ZrAuAl2 (Cmcm), (001) surface, 13.4 Å film
functional: r²SCAN
mean nearest-neighbour distance: 2.662 Å
slab thickness between the outermost nuclei: 12.55 Å
minimum nearest-neighbour distance: 2.551 Å

tetragonal RhZn2Ga (P4/mmm), Cu-on-Rh substitution, 1 of 8 replaced
functional: GGA-PBEsol
average DOS within approximately ±0.4 eV of the Fermi level: 0.352 states/eV per atom

hexagonal MnSn (10-11) (P6/mmm), 4.2-Å-thick slab
functional: PBEsol+SOC
remark: doubtful
average DOS within approximately ±0.2 eV of the Fermi level: 0.874 states/eV per atom

monoclinic CaFeSbO5 (C2/c), Ni-on-Fe substitution, 1 of 4 replaced
functional: optB88-vdW
remark: doubtful: it includes the strain energy of another functional's geometry
substitution energy E_sub: 2.08 eV

orthorhombic Fe2PdMn3Ni9 (Imm2)
functional: PET-OMat-S (machine-learned potential)
formation energy from the elements: -0.04 eV per atom

orthorhombic CsRbTlCl5 (Imm2)
functional: PET-MAD-S 1.6 (machine-learned potential)
volume: 35.3 Å^3/atom

orthorhombic titanium monoboride (Pnma)
functional: HISS
average DOS within approximately ±0.4 eV of the Fermi level: 0.333 states/eV per atom

trigonal GaAl2As3 (P3m1)
functional: MACE-MPA-0 (machine-learned potential)
volume: 23.5 Å^3/atom

orthorhombic Ti2Pd3 (Cmcm)
functional: r²SCAN
volume: 15.4 Å^3/atom
experiment: volume 15.33 Å³/atom (diffraction)

orthorhombic Pd3CuZn (001) (Cmcm), 6.1-Å-thick slab
functional: r²SCAN
γ_surf: 1.62 J m⁻²

trigonal ordered Mg2Sn1.5Ge1.5O8 (P3m1), neutral vacant O site (next to 3 Ge and 1 Mg), 26-atom simulation cell, with respect to the elemental phases
functional: HSE
remark: doubtful: it includes the strain energy of another functional's geometry
defect formation enthalpy ΔH_f: 5.09 eV

cubic Nb2Ru6B (111) (Fm-3m), 13.6-Å-thick slab
functional: GGA-PBEsol
γ_surf: 3.00 J m⁻²

β-magnesium molybdate, Ti-on-Mo substitution (site 1 of 2), 1 of 4 replaced
functional: DD-RSH-CAM
calculated HOMO-LUMO gap: 5.495 eV
M_tot per cell: 2 Bohr magnetons
highest spin moment of any atom: 0.840 Bohr magnetons

CaBi2ZrO6 (R3), neutral Zr-on-Bi antisite (site 2 of 2), 30-atom cell
functional: mBEEF
remark: doubtful: differences from other cells or methods may come from unequal k-meshes, smearings or other settings
highest spin moment of any atom: 0.408 Bohr magnetons

monoclinic Rh7Pt5 (C2/m)
functional: r²SCAN
average DOS within approximately ±0.4 eV of the Fermi level: 1.473 states/eV per atom

orthorhombic Al6P2As3Sb (Pmm2)
functional: r²SCAN
volume: 23.0 Å^3/atom